Computed values

* Ag2Nb(S2)(P2S6) (space group Pnma): r2SCAN-L theoretical band gap 1.75 eV
* BaSn2S5 (space group Pccn), cell and ions relaxed in r2SCAN+rVV10: HSE06 with spin-orbit coupling theoretical band gap 2.50 eV [expt.: BaSn2S5 (orthorhombic): band gap 2.35 eV (single crystal, approximate value)]
* ThOTe (space group P4/nmm), r2SCAN-optimized structure: B3LYP (remark: it relaxed far from the starting structure) theoretical band gap 1.96 eV [expt.: optical gap 1.45 eV (at an unstated temperature, by optical absorption, on a single crystal)]
* Ca5(BO3)3F (space group Cm), r2SCAN-optimized structure: HSE06 hybrid DFT theoretical band gap 6.04 eV
* Cs3Bi2I6Cl3 (space group P-3m1): revTPSS theoretical band gap 2.24 eV [expt.: band gap 2.07 eV]
* CsCuZrS3 (space group Cmcm), r2SCAN-optimized structure: LC-ωPBE theoretical band gap 6.13 eV [expt.: band gap 1.42 eV (diffuse reflectance)]
* Pb2O3 (space group P2_1/c): HSEsol theoretical band gap 2.09 eV
* Cd2SnO4 (space group Pbam), r2SCAN-optimized structure: evGW0 theoretical band gap 2.30 eV
* CsSc(SeO3)2 (space group Pnma), r2SCAN-optimized structure: r2SCAN0 theoretical band gap 6.90 eV [expt.: optical gap 5.2 eV (298 K, UV-vis diffuse reflectance)]
* 1T-TiTe2: r2SCANh theoretical band gap 0.00 eV [expt.: band gap 0 eV (metallic, no gap)]
* LiZnPO4 (space group Cc): PBE+D3 theoretical band gap 4.34 eV
* orthorhombic BaI2 (space group Pnma): HSE06 hybrid DFT theoretical band gap 4.43 eV
* LuCd4O(BO3)3 (space group Cm), on the r2SCAN structure: G0W0 from HSE06 theoretical band gap 4.52 eV
* vacancy-ordered double perovskite Rb2SnBr6: r2SCAN+D4 theoretical band gap 1.63 eV
* smithsonite (ZnCO3): BEEF-vdW theoretical band gap 3.69 eV
* Bi2ZnB2O7 (space group Pba2): DFT (PBE) theoretical band gap 2.54 eV [expt.: Bi2ZnB2O7 (phase not stated): band gap 3.03 eV]
* Gd(NO3)(OH)2 (space group P2_1), cell and ions relaxed in r2SCAN+rVV10: B3LYP theoretical band gap 5.77 eV
* 6H-perovskite Ba3MgSb2O9: r2SCANh theoretical band gap 4.82 eV
* cristobalite-like BPO4: r2SCAN0 theoretical band gap 10.83 eV
* pyrochlore La2Hf2O7 (space group Fd-3m): AM05 theoretical band gap 4.27 eV [expt.: La2Hf2O7 (pyrochlore, Fd-3m): optical gap 5.55 eV (film, indirect, annealed at 950 C, transmittance Tauc plot)]
* löllingite-type RuAs2: r2SCAN0 theoretical band gap 1.70 eV [expt.: optical gap 0.8 eV (300 K, direct, approximate)]
* In2BP3O12 (space group P6_3/m), r2SCAN-optimized structure: r2SCAN0 theoretical band gap 7.24 eV
* defect chalcopyrite HgGa2Se4: MS2 theoretical band gap 1.29 eV [expt.: band gap 1.95 eV (single crystal, photoelectric measurements)]
* Cs3Bi2Br9 (space group P-3m1), cell and ions relaxed in r2SCAN+rVV10: mBJ theoretical band gap 3.13 eV [expt.: optical gap 2.66 eV (powder, diffuse reflectance)]
* zircon-type YbPO4: r2SCANh theoretical band gap 3.17 eV
* zircon-type EuVO4, r2SCAN-optimized structure: r2SCAN0 theoretical band gap 4.86 eV
* Na3WO4Cl (space group P4/nmm): r2SCAN, corrected for spin-orbit coupling theoretical band gap 5.28 eV
* BaCuTeF (space group P4/nmm): PBE0 theoretical band gap 2.67 eV [expt.: band gap 2.3 eV]
* Pb2V2O5(SeO3)2 (space group P-1), on the r2SCAN structure: an optimally tuned hybrid with spin-orbit coupling theoretical band gap 4.12 eV [expt.: Pb2V2O5(SeO3)2 (triclinic): band gap 2.39 eV]
* double perovskite Ba2MgWO6 (space group Fm-3m), r2SCAN-optimized structure: CAM-B3LYP theoretical band gap 7.48 eV
* Rb4Ge(P2Se6)2 (space group Pca2_1), cell and ions relaxed in r2SCAN+rVV10: PBE0 theoretical band gap 2.94 eV [expt.: Rb4Ge(P2Se6)2 (orthorhombic): band gap 2.0 eV]
* HgIn2S4 thiospinel: HSE06, corrected for spin-orbit coupling theoretical band gap 1.45 eV [expt.: band gap 2.0 eV (spinel)]